DFT results

SrO (Pm-3m)
functional: r2SCAN0
calculated band gap E$_{g}$: 5.37 eV
expt.: SrO (Fm-3m): band gap = 5.8 eV

Cs$_{6}$Te$_{2}$SeS (P3)
functional: PET-MAD-S 1.6 (machine-learned potential)
E$_{form}$: -1.23 eV per atom

Ca$_{2}$AsF (Pmmn)
functional: SevenNet-l3i5 (machine-learned potential)
E$_{form}$: -2.19 eV per atom

V2HfWS8 (Pmm2)
functional: r2SCAN+D3(BJ)
E$_{form}$: -1.14 eV per atom

Hf$_{2}$LiN$_{3}$ (P-3m1)
functional: DFT-r2SCAN
isotropic average of the lattice thermal conductivity tensor at 300 K: 14.47 W/(m K)
κ$_{L}$ (⊥ c, 300 K): 18.51 W/(m K)
lattice contribution to the c-axis thermal conductivity at 300 K: 6.404 W/(m K)
average κ$_{L}$ at 300 K (isotopically pure): 14.59 W/(m K)

2H-CuAlO2 (P63/mmc), +1.6% biaxial strain in the (10-10) plane
functional: DFT-HSE06
lowest zone-center optical phonon frequency (negative if imaginary): 78.73 cm-1

Co₂YCaGe₂ (P3̄m1)
functional: DFT-r2SCAN
remark: doubtful: it relaxed to a cell whose proportions differ from the given one's by over 8%
near-Fermi-level density of states (DOS, window half-width ≈ 0.2 eV): 0.877 states/eV per atom
polycrystalline shear modulus in the Voigt-Reuss-Hill approximation: 30.87 GPa
Young's modulus (Voigt–Reuss–Hill average): 82.83 GPa
elastic constant C$_{11}$: 158.2 GPa
elastic constant C$_{12}$: 101.6 GPa
elastic constant C$_{13}$: 64.01 GPa

LaPdCuZn (R3m), -1.2% biaxial strain in the (11-20) plane
functional: DFT-r2SCAN
near-Fermi-level density of states (DOS, window half-width ≈ 0.2 eV): 0.565 states/eV per atom
average Fermi velocity: 5.177 10⁵ m/s
energy difference ΔE with respect to the unstrained lattice: 2.039 meV atom⁻¹
direction-averaged in-plane stress σ$_{ip}$ (positive for tension): -1.500 GPa

Zn2SnO4 (Cmmm)
functional: DFT-HSE06
remark: without LO-TO splitting
ω$_{max}$(Γ): 676 cm-1
expt.: Zn2SnO4 (inverse spinel, Fd-3m): highest zone-centre phonon = 667 cm⁻¹ (ceramic, 300 K, Raman spectroscopy)

Ir$_{3}$Sc$_{4}$ (R-3m)
functional: DFT-PBEsol
near-Fermi-level density of states (DOS, window half-width ≈ 0.2 eV): 0.578 states/eV per atom
polycrystalline shear modulus in the Voigt-Reuss-Hill approximation: 53.81 GPa
Young's modulus (Voigt–Reuss–Hill average): 143.0 GPa
elastic constant C$_{11}$: 212.8 GPa
elastic constant C$_{12}$: 104.7 GPa
elastic constant C$_{13}$: 107.3 GPa

AlGa$_{3}$NAs$_{3}$ (P3m1)
functional: SevenNet-l3i5 (machine-learned potential)
average volume per atom: 20.6 Å³ per atom

ZnCd$_{3}$Ca$_{2}$O$_{6}$ (C2)
functional: DFT-r2SCAN
lowest zone-center optical phonon frequency (negative if imaginary): 61.18 cm-1

Sn$_{2}$Hf$_{2}$Te$_{5}$S$_{3}$ (P1)
functional: HSE12s
calculated band gap E$_{g}$: 0.22 eV

MoW$_{2}$TaAs$_{4}$ (Pmm2), at the lattice parameters of TaW$_{2}$MoP$_{4}$
functional: DFT-r2SCAN
total EPC strength λ: 0.276
electron MFP at 300 K: 8.348 nm

LiH3SO (C2/m)
functional: HSE06+D3
average volume per atom: 11.4 Å³ per atom

ZnRuTi$_{2}$ (P4/mmm), -1% strain applied along the [001] axis
functional: DFT-r2SCAN
remark: without LO-TO splitting
ω$_{max}$(Γ): 316 cm-1